DFT results

2H-TaS2 (P63/mmc), sheet, 4 layers / DFT-LDA / workfunction 6.23 eV [lab value: TaS2 (P63/mmc): work function 5.6 eV]